Calculated properties

## zinc telluride (P6₃mc)
GGA-PBEsol results
remark: without LO-TO splitting
highest Γ-point phonon frequency: 203 cm-1
lab value: ZnTe (zinc blende, F-43m): highest zone-centre phonon 177 cm⁻¹ (single crystal, 300 K, off-resonance Raman)

## TiZr₂NbN₄ (Pmm2)
PET-OMat-S (machine-learned potential) results
remark: without LO-TO splitting
highest Γ-point phonon frequency: 563 cm-1

## LaRb₃Br₆ (R3̄)
r²SCAN results
remark: without LO-TO splitting
highest Γ-point phonon frequency: 158 cm-1

## BiLi₂NaCl₆ (R3), keeping the NaLi₂BiBr₆ lattice
PET-OMat-S (machine-learned potential) results
remark: without LO-TO splitting
highest Γ-point phonon frequency: 309 cm-1